Simulation summary

NbW2MoSi8 (space group P2/m), neutral Si vacancy (next to 2 Mo, 5 Si and 3 W), 24-atom cell
functional: DFT-LDA
N(E) within ~0.4 eV of E_F: 0.376 states/eV per atom

ReSTe (space group I-4m2, #119), neutral vacant Te site, 24-atom cell
functional: GGA-PBE
average nearest-neighbor outward relaxation at the defect site: 0.050 Å
displacement d_max of the most displaced host atom: 0.089 Å

GaAl5P6 (space group C222, #21), neutral P self-interstitial, 24-atom cell, from the pure elements
functional: SevenNet-0+D3(BJ) (machine-learned potential)
defect formation energy: 2.34 eV

chalcopyrite AgInSe2 (space group I-42d)
functional: DFT-LDA
incompressibility: 60 GPa
experiment: bulk modulus = 42 GPa (chalcopyrite)

AuCu3-type YIn3 (space group Pm-3m)
functional: PET-OMAD-S (machine-learned potential)
cell volume per atom: 23.8 Å³ per atom
experiment: volume = 24.33 Å³/atom (diffraction)

ordered In0.2Ga0.6Al0.2P (space group R3m, #160), (11-20) facet, 3.9 Å film
functional: HSE06 hybrid DFT
computed bandgap energy: 2.71 eV

BaLaGaO4 (space group P212121)
functional: LAK
remark: doubtful: it includes the strain energy of another functional's geometry
formation energy: -3.06 eV per atom

ScNbSe2Te2, two-dimensional structure
functional: GGA-PBEsol
vacuum work function: 5.14 eV

pyrite-type PtBi2 (space group Pa-3, #205), (001) facet, 6.7 Å film
functional: GGA-PBEsol
γ_surf: 0.69 J m-2

InGaC3N6 (space group R3c, #161)
functional: r2SCAN meta-GGA
remark: doubtful: it includes the strain energy of another functional's geometry
enthalpy of mixing ΔH_mix from the R-3c end members Ga2C3N6 and In2C3N6: 7.292 meV/atom

HfSiO4 (space group F-43m), (110) surface, 11.7 Å film
functional: GGA-PBE
computed bandgap energy: 0.78 eV
experiment: bulk HfSiO4 (amorphous): band gap = 6.0 eV

GeSi13 (space group R3m, #160), neutral Ge-on-Si antisite defect (site 7 of 13), 42-atom cell, Si-rich
functional: PET-OMat-S (machine-learned potential)
defect formation energy: -0.01 eV